Computed values

Formula & Space group & Case & lab value & Method & Remark & Formation energy from the elements [eV/atom] \\
\hline
PtMg₂ & Fm3̄m, No. 225 & - & PtMg2 (I4/mcm): formation enthalpy = -195.6 kJ/mol (powder, 298 K, solution calorimetry in tin) & revPBE & - & -0.6 \\
Ti₅Nb₂N₇ & C2/m, No. 12 & 33% unlike-species pairs, C2/m ordering & - & MS2 & doubtful: it includes the strain energy of another functional's geometry & -1.6 \\
HfZr₂TiN₄ & Cmme, No. 67 & - & - & PET-MAD-S 1.6 (machine-learned potential) & - & -1.9 \\
Lu2RhCoC2 & Pmmm & - & - & PBEsol & doubtful & -0.4 \\
HfNiGe₂Si₂ & F222, No. 22 & - & - & LDA & - & -0.1 \\
HgZnSiTe₄ & I4̄, No. 82 & - & - & PBE & - & -0.2 \\
TlNaF₂ & R3̄m, No. 166 & - & - & SevenNet-0+D3(BJ) (machine-learned potential) & - & -2.2 \\
Bi₄Sb₂Se₉ & - & sheet & - & PBE & - & -0.3 \\
WSiC2 & Pm & - & - & PBE & - & 0.3 \\
beta-LiAl & Fd-3m & - & formation enthalpy = -48.1 kJ/mol (298 K) & PBE & - & -0.2 \\
B₃P₂Sb & P3m1, No. 156 & - & - & AM05 & - & 0.0 \\
PbGa₄Te₇ & P3̄m1, No. 164 & - & - & PBE+D3(BJ) & - & -0.2 \\
Ga₂AlP₃ & P3m1, No. 156 & - & - & PBE & - & -0.5 \\
GeSi₃O₈ & P321, No. 150 & 12% unlike-species pairs, P321 ordering & - & r2SCAN & - & -2.7 \\
HfGeSi₂O₈ & Cmm2, No. 35 & - & - & r2SCAN & doubtful: it includes the strain energy of another functional's geometry & -2.8 \\
In2GaAlO6 & R3 & - & - & SevenNet-0+D3(BJ) (machine-learned potential) & - & -2.1 \\
AlInN₂ & P4/mmm, No. 123 & - & - & PET-OMAD-S (machine-learned potential) & - & -0.4 \\
Tb₂Ni₁₇Si₈P & Fmmm, No. 69 & - & - & PBE & - & -0.6 \\
TiGeSi₂O₈ & Imm2, No. 44 & - & - & PBEsol & - & -2.6 \\
SrFeCO₂ & P4/mmm, No. 123 & - & - & PBE & - & -0.8 \\
TaS₄ & P4/mcc, No. 124 & - & - & SCAN & - & -0.6 \\
Ge₄SSe₂Te & Pm, No. 6 & - & - & PW91 & doubtful: it includes the strain energy of another functional's geometry & -0.2 \\
Ge₂S₃Se & P3m1, No. 156 & - & - & LDA & doubtful: it includes the strain energy of another functional's geometry & -0.3 \\
SrAu₅ & P6/mmm, No. 191 & - & - & PBE & - & -0.5 \\
Pd3Ge2 & P-6m2 & - & - & PBE & doubtful: it includes the strain energy of another functional's geometry & -0.2 \\
TaNb₃CO₃ & R3m, No. 160 & - & - & PBE & - & -1.3 \\
BaBiSe₂Br & I4mm, No. 107 & - & - & SevenNet-l3i5 (machine-learned potential) & doubtful: it relaxed to a cell whose proportions differ from the given one's by over 8% & -1.1 \\
CdHgBe₂S₄ & P3m1, No. 156 & - & - & PET-OMat-S (machine-learned potential) & - & -0.6 \\
lanthanum scandium oxide (LaScO₃) & P3m1, No. 156 & - & - & MACE-MPA-0 (machine-learned potential) & - & -3.5 \\
Sb2GeO5 & Imm2 & - & - & MACE-MPA-0 (machine-learned potential) & doubtful: it includes the strain energy of another functional's geometry & -1.1 \\
In₃GaSe₆ & R3, No. 146 & - & - & PBE & - & -0.4 \\
TaSbO₅ & I4mm, No. 107 & - & - & optB88-vdW & - & -1.9 \\